Computed values

compound & space group & system & functional & result & expt. \\
\hline
Li6AsF3 & P-3 & - & r2SCAN & formation energy -2.11 eV per atom & - \\
ThSrBr6 & Pmma & - & HSE06 & calculated direct band gap 3.81 eV & - \\
MnAgBr4 & Fdd2 & - & r2SCAN+U & maximum magnetic moment on an individual atom 4.52 μB; saturation magnetization 0.28 T; absolute spin polarisation at the Fermi level 88 %; E(lowest non-FM order) − E(FM) 10 meV per magnetic atom & - \\
ReCrK2O6 & Fm-3m & - & r2SCAN+U & mean atomic volume 11.6 Å³/atom & - \\
CuNaCs2Cl6 & Fm-3m & - & r2SCAN & mean atomic volume 27.3 Å³/atom & - \\
Sn3Ni5Ce & Cmcm & - & r2SCAN & calculated density 8.39 g/cm3; energy relative to competing phases 94 meV/atom; cohesive energy per atom 4.38 eV per atom; DOS at the Fermi level 0.65 per eV per atom & - \\
Ti3V2Zn4B10 & R3m & - & PBE & total magnetic moment per atom 0.00 Bohr magnetons per atom & - \\
ordered MnSe0.5S0.5 & Pmmn & - & r2SCAN+rVV10 & max. AM spin splitting 0.54 eV; avg. altermagnetic splitting ΔE_avg 0.142 eV; energy of the lowest non-altermagnetic order relative to the lowest altermagnetic order 22.8 meV per magnetic atom & - \\
BaTe2 & I4/mcm & temperature: 300 & Boltzmann equation in PET-MAD (on a structure that the potential relaxed and DFT didn't) & thermal-conductivity-weighted median phonon mean free path at 300 K from the BTE with a machine-learning interatomic potential 12.9 nm & - \\
EuCl2·2H2O & C2/m & - & r2SCAN+rVV10 & formation energy -1.62 eV per atom & - \\
CoAsS & P213 & - & PBE & mean atomic volume 14.5 Å³/atom & CoAsS (Pca21): volume = 14.51 Å³/atom (diffraction) \\
ordered In0.5Al0.5F3 & R-3 & - & PBE & calculated density 3.87 g/cm3; cohesive energy per atom 4.59 eV per atom & - \\